Computed values

| compound | symmetry | case | theory | theoretical band-gap energy [eV] | experimental value |
|---|---|---|---|---|---|
| gallium nitride (GaN) | - | +2% biaxial strain in the (10-10) plane | DD-r2SCANH | 3.13 | unstrained GaN (wurtzite, P63mc): band gap 3.4 eV (optical) |
| Ba$_3$Lu$_4$O$_9$ | R3, no. 146 | +1.5% uniaxial strain along [1-100], other dimensions held | DFT-r2SCAN | 3.91 | unstrained Ba3Lu4O9 (R3): band gap 5.64 eV (powder, diffuse reflectance) |
| Mo2CuGa | Pmmm | on the lattice of V2CuGa | DFT-r2SCAN | 0.00 | - |
| TaNb5S6 | P-31m | +1% biaxial strain in the (0001) plane | r2SCAN+SOC | 0.00 | - |
| Nb$_5$Sn$_2$V | P$\bar{4}$m2, no. 115 | - | TM | 0.00 | - |
| B1 barium selenide | - | - | GW (G0W0 from PBEsol) | 3.08 | band gap 3.7 eV |
| ordered Hf$_5$Zn$_{0.5}$Cd$_{0.5}$ | I4/mmm, no. 139 | - | optB88-vdW | 0.00 | - |
| Al5N2As2Sb | R3m | - | EV93 | 0.00 | - |